crystal, space group, case, functional, calculated E_gap [eV], measured
In2CS, P3m1, "(11-20) surface, 7.6 Å film", HSE06, 1.18, -
zinc blende AlSb(110), -, 8.7 Å thin film, vdW-DF-C09, 0.82, bulk AlSb (F-43m): band gap 1.68 eV (27 K)
SnGe, P-3m1, "(10-10) surface, 3.7 Å film, hydrogen-capped", PBEsol, 0.38, -
CuPt-type In0.5Ga0.5P(11-20), -, 4.1 Å thin film, PBE0@PBE, 3.32, "bulk In0.5Ga0.5P (CuPt-ordered, R3m): band gap 1.8 eV (298 K, approximate, spontaneously ordered sample)"